DFT results

Calculations on CdHg4ZnS6 (Cm) with r²SCAN yield a mean atomic volume of 24.7 Å³/atom.
Experimentally, LiCoF4 (P21/c) has a volume of 10.65 Å³/atom (diffraction). With GGA-PBE, we obtain for LiCoF4 (P2_1/c) (spins ferromagnetic) a mean atomic volume of 11.2 Å³/atom.
With PET-OMat-S+D3(BJ) (machine-learned potential), we obtain for Cd4SeTe3 (Pmm2) a mean atomic volume of 33.1 Å³/atom.
Calculations on SrHfO3 (Pm-3m) (at 20 GPa) with LDA yield a mean atomic volume of 12.2 Å³/atom.
With GGA-PBEsol, we obtain for HfMoN2 (P-6m2) (+1% biaxial strain in the (11-20) plane) a mean atomic volume of 10.7 Å³/atom.
Calculations on MnFePt6 (P4/mmm) with PET-OMat-S (machine-learned potential) yield a mean atomic volume of 15.0 Å³/atom.
Measurements on Sc2O3 (Ia-3) find a volume of 11.96 Å³/atom (diffraction). Calculations on Sc2O3 (R-3c) with r²SCAN yield a mean atomic volume of 11.7 Å³/atom.
With PET-MAD-S 1.6+D3(BJ) (machine-learned potential), we obtain for WMoSe4 (P-6m2) (+1.5% biaxial strain in the (0001) plane) a mean atomic volume of 21.3 Å³/atom.